Simulation summary

NiTi2O5(001) (Cmcm, no. 63), d_slab = 14.8 Å
functional: LDA+U
electron affinity: 3.26 eV

Nb4Pt (Fmmm), neutral Nb-on-Pt antisite, 35-atom cell
functional: HSE06 hybrid DFT
density of states N(E) averaged over approximately E_F ± 0.4 eV: 0.822 states/eV per atom

BaAlSnH(11-20) (P3m1, no. 156), d_slab = 4.6 Å
functional: HSE06 hybrid DFT
ionisation energy: 3.81 eV

Pd8AgZn2 (C2/m), neutral Pd vacancy (site 2 of 4), 33-atom cell, from the pure elements
functional: GGA-PBEsol
formation energy: 1.31 eV

Ta2W3S8Se2 (Cm, no. 8), sheet, layer count 1
functional: r2SCAN meta-GGA
remark: doubtful: it includes the strain energy of another functional's geometry
formation enthalpy: -0.97 eV per atom

ZrW2CrN2 (P4mm)
functional: r2SCAN meta-GGA
remark: doubtful
density of states N(E) averaged over approximately E_F ± 0.4 eV: 0.323 states/eV per atom

RaIn2P2 (P63/mmc, no. 194), neutral In vacancy defect (VIn), supercell size: 30 atoms
functional: EV93
net magnetic moment of the simulation cell (spin only): 1.003 Bohr magnetons
maximum local spin moment: 0.111 Bohr magnetons

VMoRu(100) (P4/nmm, no. 129), d_slab = 6.0 Å
functional: r2SCAN+D3(BJ)
calculated band gap: 0.00 eV

TaMo2S3Se3 (Cm, no. 8)
functional: r2SCAN+D3(BJ)
mean interlayer spacing ⟨d⟩: 6.236 angstrom

Ca5Ir3O12 (P-62m), Bi substituting for Ir, 1 in 6
functional: HSE06 hybrid DFT
density of states N(E) averaged over approximately E_F ± 0.4 eV: 0.254 states/eV per atom

LiMgAs (F-43m)
functional: mTASK
calculated band gap: 2.66 eV

TaPd3 (P21/m)
functional: GGA-PBEsol
calculated band gap: 0.00 eV

hexagonal Ni3In, Ru incorporated on the In sublattice (RuIn), sublattice concentration 1/6
functional: GGA-PBEsol
density of states N(E) averaged over approximately E_F ± 0.4 eV: 1.261 states/eV per atom
net magnetic moment of the simulation cell (spin only): 0.000 Bohr magnetons
maximum local spin moment: 0.000 Bohr magnetons

IrNiCu2Al4 (Cmm2, no. 35), Pt incorporated on the Ir sublattice (PtIr), sublattice concentration 1/4
functional: HSE06 hybrid DFT
density of states N(E) averaged over approximately E_F ± 0.4 eV: 0.216 states/eV per atom

Ba2Cd(110) (I4/mmm, no. 139), d_slab = 11.9 Å
functional: r2SCAN+SOC
surface energy σ: 0.39 J m-2

Mg3Y3CuZn2(10-10) (P-62m, no. 189), d_slab = 12.8 Å
functional: r2SCAN+SOC
remark: doubtful: it includes the strain energy of another functional's geometry
surface energy σ: 1.31 J m-2

Ca3Pd9B2Ge (P-3m1, no. 164), Al incorporated on the B sublattice (AlB), sublattice concentration 1/4
functional: r2SCAN meta-GGA
density of states N(E) averaged over approximately E_F ± 0.4 eV: 0.317 states/eV per atom

Li2O (P42/mnm, no. 136), S incorporated on the O sublattice (SO), sublattice concentration 1/8
functional: MACE-MPA-0 (machine-learned potential)
ΔE_sub: 2.56 eV

A15 V3Sn, Rh incorporated on the Sn sublattice (Rh_Sn), 25% Rh-doped
functional: GGA-PBEsol
density of states N(E) averaged over approximately E_F ± 0.4 eV: 1.253 states/eV per atom

PtPd4InGe (P4/mmm, no. 123), neutral Pd on the Ge site (PdGe), supercell size: 28 atoms
functional: HSE06 hybrid DFT
density of states N(E) averaged over approximately E_F ± 0.4 eV: 0.438 states/eV per atom

MgTaRu2 (Fm-3m, no. 225)
functional: GGA-PBEsol
density of states N(E) averaged over approximately E_F ± 0.2 eV: 0.742 states/eV per atom
mean carrier speed at the Fermi energy: 4.131 10⁵ m/s

PbCd5S3Se3 (Cm), neutral Se interstitial, 36-atom cell
functional: r2SCAN meta-GGA
remark: doubtful: a label or description may not fit the structure that was computed
calculated largest E_g near the Fermi energy: 1.274 eV

Ca2Pd2Cu4P5 (I4/mmm, no. 139)
functional: HSE06 hybrid DFT
density of states N(E) averaged over approximately E_F ± 0.4 eV: 0.224 states/eV per atom

Ga2TeS (Cm, no. 8), neutral Ga vacancy defect (VGa) (site 1 of 6), supercell size: 36 atoms
functional: HSE06+D3(BJ)
calculated largest E_g near the Fermi energy: 1.855 eV
calculated energy separation between the highest filled and lowest empty states: 0.000 eV

TaCo2Ni (I-4m2), (100) surface, 5.4 Å film
functional: PBEsol+DMFT
largest long-lived d-shell local moment in the paramagnetic state: 1.101 Bohr magnetons
largest unscreened (instantaneous) d-shell local moment: 1.694 Bohr magnetons
m*/m_band: 2.216

Ba2TiSe4 (I4/mmm), (100) surface, 12.3 Å film
functional: optB88-vdW
remark: doubtful: the cell's symmetry or starting geometry may have kept it from a lower structure
ionisation energy: 4.48 eV

Cd3HgSe4 (Pm), under -1.2% of biaxial strain in the (100) plane ({0001} on the underlying hexagonal axes)
functional: HSE06@PBE
calculated largest E_g near the Fermi energy: 1.054 eV
calculated energy separation between the highest filled and lowest empty states: 1.054 eV

MnPd8 (I4/mmm, no. 139)
functional: HSE06 hybrid DFT
calculated band gap: 0.00 eV

Pb3O4 (P42/mbc, no. 135)
functional: r2SCAN meta-GGA
a-axis length: 8.905 angstrom
cell length c: 6.628 angstrom
expt.: a = 8.815, c = 6.563 Å (tetragonal)

MnP-type PdSi
functional: r2SCAN+rVV10+SOC
cell volume per atom: 14.6 Å^3/atom
expt.: volume = 14.65 Å³/atom (diffraction)

EuF3 (Pnma), (010) surface, 10.5 Å film
functional: GGA-PBEsol
net magnetization: 1.50 μB/atom

FrLiZnPo2 (I-4m2), (100) surface, 4.6 Å film
functional: SG4
ionisation energy: 4.37 eV